Calculated properties

Compound & Space group & System & Method & Result & experimental value \\
\hline
SrSiF6 & R-3m & - & r2SCAN+U & formation energy -3.83 eV per atom & - \\
trigonal Ca2Bi2Se5 & P-3m1 & - & HSE06 hybrid DFT & calculated energy gap 1.44 eV & - \\
rhombohedral CaZn15Ge16O48 & R3 & (0001) facet & r2SCAN meta-GGA & γ_surf 0.60 J m⁻² & - \\
trigonal Co2SbO6 & P-31m & (10-11) facet & r2SCAN+rVV10 & γ_surf 1.54 J m⁻² & - \\
tetragonal SrPdGe3 & I4mm & (112) facet & RPA, on RPBE's structures & CO adsorption energy (RPA) -0.54 eV & - \\
double perovskite Ba2CaTeO6 & - & - & an estimate of Ce³⁺'s light (r2SCAN+U ΔSCF and a learned potential's force constants) & estimated Stokes shift for trivalent cerium 0.30 eV; estimated PL linewidth of each Ce(III) doublet component at room temperature 262 meV & - \\
orthorhombic Ag2SiTe3 & Cmc21 & - & r2SCAN+rVV10 & net magnetization 0.00 μB/atom & - \\
ilmenite ZnSnO3 & - & (0001) facet & r2SCAN meta-GGA & E_vac − E_VBM 7.06 eV & - \\
Cs2LiPSe4 & Fddd & - & r2SCAN meta-GGA & D_calc 3.74 g/cm^3; energy relative to the most stable decomposition products 5 meV atom⁻¹; cohesive energy Ec 3.09 eV per atom & - \\
stannite Cu2HgGeTe4 & I-42m & - & HSE06 hybrid DFT & calculated minimum vertical gap between the valence and conduction bands 0.37 eV; bandgap calculated with spin–orbit coupling (SOC) 0.12 eV & - \\
stannite-type Cu2MnGeSe4 & - & elements: metals & r2SCAN meta-GGA & lowest antisite pair formation energy 0.20 eV & - \\
Y2NiGe & Amm2 & elements: metals & r2SCAN meta-GGA & lowest antisite pair formation energy 0.29 eV & - \\
tetragonal RbNaPrNbO5 & P4/nmm & - & r2SCAN meta-GGA & formation energy -2.89 eV per atom & - \\
orthorhombic LuVO4 & Cmcm & - & r2SCAN meta-GGA & volume 14.3 Å^3/atom & LuVO4 (I41/amd): volume 12.80 Å³/atom (298 K, diffraction) \\
CsIn5S8 & C2/m & - & r2SCAN meta-GGA & net magnetization 0.00 μB/atom & - \\
orthorhombic SrCuSn2 & Cmcm & - & r2SCAN meta-GGA & net magnetization 0.00 μB/atom & - \\